When MoSnSSe₃ in No. 8 is calculated with rev-vdW-DF2, the N(E) within ~0.2 eV of EF is 0.423 states/eV per atom.
We ran WC on VRuCoSi3 in Pmm2 and found that its N(E) within ~0.2 eV of EF is 0.530 states/eV per atom.
We ran PBEsol on infinite-layer SrCuO₂ in No. 123 and found that its N(E) within ~0.2 eV of EF is 0.178 states/eV per atom and its average vF is 6.758 10⁵ m/s.
When Hf₂BiAs in No. 166 is calculated with r2SCAN, the N(E) within ~0.2 eV of EF is 0.397 states/eV per atom and the average vF is 4.344 10⁵ m/s.
When Ti₂S₃Te in No. 156 (P = 4 GPa) is calculated with TM, the N(E) within ~0.2 eV of EF is 0.338 states/eV per atom.
We ran r2SCAN on Mn₂Mo₃Pt₂Ni₃ in No. 123 (+2% biaxial strain parallel to (110)) (remark: doubtful: the cells may be in different spin or electronic states, so their differences needn't come from the stated change) and found that its N(E) within ~0.2 eV of EF is 0.676 states/eV per atom and its DOS spin polarization near EF is 1.75 %.
We ran LDA on TiAlMo₅ in No. 42 and found that its N(E) within ~0.2 eV of EF is 0.712 states/eV per atom.
We ran PBEsol on Co₇AgNi₂ in No. 156 and found that its N(E) within ~0.2 eV of EF is 0.864 states/eV per atom, its DOS spin polarization near EF is -63.33 % and its largest local spin magnetic moment μ_spin is 1.670 μB.
When Ti₂V₃Fe in No. 166 is calculated with HSEsol, the N(E) within ~0.2 eV of EF is 0.455 states/eV per atom, the G_VRH is 82.26 GPa, the Young's modulus E in the Hill approximation is 217.8 GPa, the C11 is 302.6 GPa, the C12 is 146.0 GPa and the C13 is 155.7 GPa.
When V₂MoTe₆ in No. 12 (-0.75% [100] uniaxial strain) is calculated with HSE06+D3(BJ) (remark: doubtful), the N(E) within ~0.2 eV of EF is 0.229 states/eV per atom.
We ran vdW-DF2 on Lu in P63/mmc (+1.5% uniaxial strain along [11-20]) and found that its N(E) within ~0.2 eV of EF is 1.786 states/eV per atom, its average vF is 2.839 10⁵ m/s, its strain energy per atom is 1.471 meV/atom and its uniaxial stress (tension positive) is 1.087 GPa.
We ran r2SCAN on Nb5Ga2C3 in R-3m and found that its N(E) within ~0.2 eV of EF is 0.329 states/eV per atom.
We ran r2SCAN+rVV10 on MnVSe₃ in No. 11 (+1.5% biaxial strain parallel to (001)) and found that its N(E) within ~0.2 eV of EF is 0.358 states/eV per atom, its largest local spin magnetic moment μ_spin is 3.828 μB, its strain energy per atom is 2.258 meV/atom and its average in-plane stress (tensile positive) is 1.163 GPa.
When MoW₂Al₆ in No. 21 is calculated with AM05, the N(E) within ~0.2 eV of EF is 0.715 states/eV per atom.
When Sc₂CoAlGe in No. 12 is calculated with SG4, the N(E) within ~0.2 eV of EF is 0.709 states/eV per atom.
We ran r2SCAN+rVV10 on CaGe₂P₂ in No. 166 (in the SrGe₂P₂ lattice) and found that its N(E) within ~0.2 eV of EF is 0.056 states/eV per atom.
When MnPtPd₂ in No. 123 (in the MnPtNi₂ lattice) is calculated with PBEsol, the N(E) within ~0.2 eV of EF is 0.910 states/eV per atom, the average vF is 3.507 10⁵ m/s, the DOS spin polarization near EF is 38.22 %, the largest local spin magnetic moment μ_spin is 3.340 μB, the magnetocrystalline anisotropy energy (MAE, easy axis positive) is 0.064 meV/atom and the Ku is 0.843 MJ/m³.
We ran r2SCAN on Ta₂GaC MAX phase in No. 194 (under uniaxial strain of +2.25% in the [1-100] direction, other dimensions fixed) and found that its N(E) within ~0.2 eV of EF is 0.382 states/eV per atom, its strain energy per atom is 7.539 meV/atom and its uniaxial stress (tension positive) is 7.201 GPa.
When Rb2MnI6 in Fm-3m (on the lattice of K2MnI6) is calculated with HSE06, the N(E) within ~0.2 eV of EF is 0.279 states/eV per atom, the DOS spin polarization near EF is 42.70 % and the largest local spin magnetic moment μ_spin is 4.039 μB.
When LaN₂ in No. 225 is calculated with HSEsol, the N(E) within ~0.2 eV of EF is 0.982 states/eV per atom and the average vF is 4.084 10⁵ m/s.
When NbO₂ in No. 141 (+3% biaxial strain parallel to (001)) is calculated with PBEsol, the N(E) within ~0.2 eV of EF is 0.320 states/eV per atom, the strain energy per atom is 41.67 meV/atom and the average in-plane stress (tensile positive) is 17.65 GPa.
We ran HSE06 on PdAl₂ in No. 225 (-1% biaxial strain parallel to (110)) and found that its N(E) within ~0.2 eV of EF is 0.326 states/eV per atom, its average vF is 12.44 10⁵ m/s, its strain energy per atom is 2.284 meV/atom and its average in-plane stress (tensile positive) is -2.017 GPa.
When Sc2NbMo3 in R-3m is calculated with r2SCAN, the N(E) within ~0.2 eV of EF is 1.241 states/eV per atom, the G_VRH is 43.88 GPa, the Young's modulus E in the Hill approximation is 120.2 GPa, the C11 is 221.2 GPa, the C12 is 131.4 GPa and the C13 is 114.3 GPa.
We ran MS-B86bl on La₅Sb₄As in No. 71 and found that its N(E) within ~0.2 eV of EF is 0.115 states/eV per atom.
We ran LDA on Hf₂SnSe₄Te₂ in No. 12 and found that its N(E) within ~0.2 eV of EF is 0.278 states/eV per atom.
We ran r2SCAN on NbRu3 in I4/mmm (-3.6% uniaxial strain along [001], other dimensions held) and found that its N(E) within ~0.2 eV of EF is 1.000 states/eV per atom, its average vF is 4.713 10⁵ m/s, its strain energy per atom is 26.90 meV/atom and its uniaxial stress (tension positive) is -16.09 GPa.
We ran HSE03 on TmMn₂Ge₂ in No. 139 (-3% biaxial strain parallel to (110)) and found that its N(E) within ~0.2 eV of EF is 0.349 states/eV per atom, its DOS spin polarization near EF is -13.72 % and its largest local spin magnetic moment μ_spin is 3.438 μB. In experiments on unstrained TmMn2Ge2 (I4/mmm), the ordered moment is 6.63 μB (polycrystal, for Tm, 2 K, neutron powder diffraction).
We ran r2SCAN+rVV10 on Y₃CoAl₃Si₂ in No. 189 (shear strain of +3% between the [0001] and [1-100] directions) and found that its N(E) within ~0.2 eV of EF is 0.263 states/eV per atom, its strain energy per atom is 5.680 meV/atom and its shear stress τ is 3.251 GPa.
We ran PBEsol on Ba₂CaNbSe₆ in No. 12 and found that its N(E) within ~0.2 eV of EF is 0.280 states/eV per atom.
We ran OFR2 on PtCo2CuAl4 in R-3m and found that its N(E) within ~0.2 eV of EF is 0.322 states/eV per atom.
We ran PBEsol on Mg₂Y₃Al in No. 164 (in the Mg₂Y₃In lattice) and found that its N(E) within ~0.2 eV of EF is 0.982 states/eV per atom, its G_VRH is 29.60 GPa, its Young's modulus E in the Hill approximation is 72.92 GPa, its C11 is 100.5 GPa, its C12 is 24.45 GPa and its C13 is 11.85 GPa.
We ran PBEsol on Co₂Ni₂AgAl₅ in No. 10 (in the Co₂Ni₂CuAl₅ lattice) and found that its N(E) within ~0.2 eV of EF is 0.474 states/eV per atom and its largest local spin magnetic moment μ_spin is 0.262 μB.